Calculated properties

In the lab, MgZnO2 (alloy, P63mc) shows a band gap of 4.5 eV (film). HSE06@PBE predicts that the (11-20) surface of MgZnO2 (P3m1) (8.2 Å film) has a calculated bandgap energy of 3.79 eV.